Calculated properties

K4Nb2S11 in Pca21, #29 was studied in optB88-vdW, where its lattice constant a equals 13.171 Å, its lattice constant b equals 7.420 Å and its lattice constant c equals 17.926 Å. Experimentally, it has a = 13.107, b = 7.471, c = 17.966 Å (293 K, diffraction, on the paper's own axes).

CaO was studied in revPBE+D3, where its lattice constant a equals 4.782 Å. As measured, it has a = 4.811 Å.

Within r2SCAN, LiNO3 in R-3c, #167 is found to have a lattice constant a of 4.676 Å and a lattice constant c of 14.959 Å. In experiments on LiNO3 (R-3c), a = 4.692, c = 15.215 Å (single crystal, single-crystal X-ray diffraction).

Within revPBE+D3, Tl2Hg3Se4 in C2/c, #15 is found to have a lattice constant a of 11.856 Å, a lattice constant b of 7.034 Å, a lattice constant c of 13.090 Å and a cell angle β of 116.52 degrees.

Within B3LYP, Tl3CuNb2Se12 in P21/c, #14 (remark: it relaxed far from the starting structure) is found to have a lattice constant a of 10.368 Å, a lattice constant b of 14.903 Å, a lattice constant c of 17.873 Å and a cell angle β of 119.54 degrees.

Within r2SCAN, ZrIr in Pm-3m, #221 is found to have a lattice constant a of 3.293 Å. As measured, it has a = 3.318 Å (B2).

Ge was studied in AM05, where its lattice constant a equals 5.680 Å. As measured, it has a = 5.66 Å (diamond).

eulytite (Bi4Si3O12) was studied in rVV10, where its lattice constant a equals 10.396 Å. As measured, Bi4Si3O12 (I-43d) has a = 10.287 Å (diffraction).

B2 ZrCo in Pm-3m, #221 was studied in r2SCAN+rVV10, where its lattice constant a equals 3.198 Å. Experiment gives it a = 3.181 Å (CsCl type).

Within LDA, chalcopyrite CuInSe2 is found to have a lattice constant a of 5.701 Å and a lattice constant c of 11.466 Å. Measurements on it find a = 5.78 Å (chalcopyrite, 300 K).

Within LDA, ZrS3 in P21/m, #11 is found to have a lattice constant a of 5.017 Å, a lattice constant b of 3.576 Å, a lattice constant c of 8.813 Å and a cell angle β of 97.10 degrees. In experiments on ZrS3 (P21/m), a = 5.124, b = 3.624, c = 8.98 Å (diffraction, on the paper's own axes).

Within revPBE+D3, D022 VPt3 in I4/mmm is found to have a lattice constant a of 3.826 Å and a lattice constant c of 7.783 Å. When VPt3 (I4/mmm) is measured, a = 3.861, c = 7.824 Å (diffraction).

Within LDA, FeSi-type CrSi is found to have a lattice constant a of 4.514 Å. As measured, it has a = 4.629 Å (B20 (FeSi type), X-ray diffraction).

Within AM05, chalcopyrite TlCuSe2 is found to have a lattice constant a of 5.866 Å and a lattice constant c of 11.808 Å. In experiments on TlCuSe2 (I-42d), a = 5.83 Å (chalcopyrite, 300 K).

Within HSEsol, TlGaTe2 in I4/mcm, #140 is found to have a lattice constant a of 8.395 Å and a lattice constant c of 6.776 Å. As measured, it has a = 8.43, c = 6.858 Å (TlSe type, 298 K, X-ray powder diffraction).

BaTiSi3O9 in P-6c2, #188 was studied in BEEF-vdW, where its lattice constant a equals 6.731 Å and its lattice constant c equals 9.876 Å. Measurements on it find a = 6.61, c = 9.72 Å (benitoite).